Experimentally, CeC2 (I4/mmm) has a volume of 16.21 Å³/atom (diffraction). α-cerium dicarbide was studied in PBEsol, where its mean atomic volume equals 14 A^3/atom. Within r²SCAN, Sn$_4$AuNi$_2$ (C2/m, #12) is found to have a mean atomic volume of 20 A^3/atom. Measurements on K2OsBr6 (Fm-3m) find a volume of 30.35 Å³/atom (diffraction). Within HSE06, potassium hexabromoosmate (K$_2$OsBr$_6$) (C2/m, #12) is found to have a mean atomic volume of 33 A^3/atom. RhLaSiN (P4/nmm, #129) was studied in r²SCAN, where its mean atomic volume equals 16 A^3/atom. Experimentally, SiO2 (P42/mnm) has a volume of 7.75 Å³/atom (diffraction). stishovite (SiO2) (P42/mnm) was studied in BKS (force field), where its mean atomic volume equals 8 A^3/atom. W$_2$Si$_3$C$_5$ (Imm2, #44) was studied in MACE-MPA-0 (machine-learned potential), where its mean atomic volume equals 12 A^3/atom. TcCaBa$_2$O$_6$ (I4/m, #87) was studied in PBEsol, where its mean atomic volume equals 14 A^3/atom. GaIn$_3$Pd$_{18}$Ta$_2$ (I4/mmm, #139) was studied in PBEsol, where its mean atomic volume equals 15 A^3/atom.